Simulation summary

Compound & Symmetry & Method & Average volume per atom [Å^3/atom] & measured \\
\hline
BC20BrF14 & P-1 & r2SCAN+rVV10 & 12.4 & volume = 13.07 Å³/atom (173 K, diffraction) \\